Task: estimate the vdW-DF result for Rb2SiF6 (Fm-3m) (+0.5% uniaxial strain along [111]).
Answer: average volume per atom 17.0 Å^3/atom

Q: What does r2SCAN give for rosiaite (lead metaantimonate) (under an applied pressure of 1.5 GPa)?
A: The average volume per atom is 14.5 Å^3/atom.
When PbSb2O6 (P-31m) at ambient pressure is measured, the volume is 14.49 Å³/atom (diffraction).

Task: estimate the PBEsol result for tetragonal CdZnO2 (P4/mmm, no. 123) ((100)-plane biaxial strain: +3.6%).
Answer: average volume per atom 11.9 Å^3/atom

Q: What does AM05 give for SnSi7 (P-43m) (+1% biaxial strain in the (001) plane)?
A: The average volume per atom is 21.9 Å^3/atom.

Q: What does LDA give for tetragonal Pb3MgO4 (I4mm, no. 107) ((001)-plane biaxial strain: +1.5%)?
A: The average volume per atom is 18.1 Å^3/atom.

Task: estimate the PET-MAD-S 1.6 (machine-learned potential) result for trigonal AlGa3P4 (P3m1, no. 156).
Answer: average volume per atom 20.3 Å^3/atom

Task: estimate the PBE+D3(BJ) result for trigonal GaIn3Se3S (P3m1, no. 156) ((0001)-plane biaxial strain: -0.8%).
Answer: average volume per atom 26.8 Å^3/atom

Task: estimate the revPBE result for orthorhombic AlGaInN3 (Imm2, no. 44).
Answer: average volume per atom 10.6 Å^3/atom